Compound	Space group	Functional	Remark	Volume per atom [Å³ per atom]	measured
Rb2Ga2As2O	C2/m	DFT (PBEsol)	-	24	-
WRh2	P21/m	r2SCAN meta-GGA	-	14	-
NdCoSb2	P4/nmm, No. 129	MACE-MPA-0 (machine-learned potential)	-	24	-
CdIn8	I4/mmm, No. 139	OFR2	-	25	-
Ba2Y2TeSe3H2	Fmmm, No. 69	r2SCAN meta-GGA	-	28	-
Y4Co4InGa	P4/m, No. 83	HISS	doubtful: it relaxed to a cell whose proportions differ from the given one's by over 8%	21	-
Na2ZnSnS4	I-42m	r2SCAN meta-GGA	-	25	-
Y2FeC2	C2/m, No. 12	PET-OMat-S (machine-learned potential)	-	16	-
In5Te2Se2S	R3m	SevenNet-l3i5 (machine-learned potential)	-	28	-
CsKNa2Te2	P21/m, No. 11	MACE-MPA-0 (machine-learned potential)	-	38	-
Au3VSe4	P-43m	AM05+U	-	27	-
Sc3RuCoAl2Ga2	Pm, No. 6	DFT (PBEsol)	-	16	-
PdAgO2	P2/m	MACE-MPA-0 (machine-learned potential)	-	14	-
ordered GeS0.5Te0.5	R3m, No. 160	DFT (PBEsol)	-	22	-
Ni6InPdSn3Sb	Pmm2, No. 25	DFT-LDA	-	16	-
Ba2SrNBi	P4/mmm, No. 123	DFT (PBEsol)	-	31	-
Mg6Si2SO	C2/m	MACE-MPA-0 (machine-learned potential)	-	19	-
Au5Ag2In3	C2/c, No. 15	DFT (PBEsol)	-	19	-
NaAg3Al2B2S8	C2, No. 5	r2SCAN meta-GGA	-	19	-
BaPb4Se5	Immm, No. 71	PET-OMat-S (machine-learned potential)	-	32	-
GaAl3N2As2	Cmm2	DFT (PBEsol)	-	16	-
burnt lime (CaO)	-	PET-OMat-S (machine-learned potential)	-	14	volume 13.97 Å³/atom (293 K, diffraction)
NiRhAl4	P4/mmm, No. 123	MACE-MPA-0 (machine-learned potential)	-	16	-
ordered Ba1.5Ca0.5Mg	P4/mmm, No. 123	PET-OMat-S (machine-learned potential)	-	46	-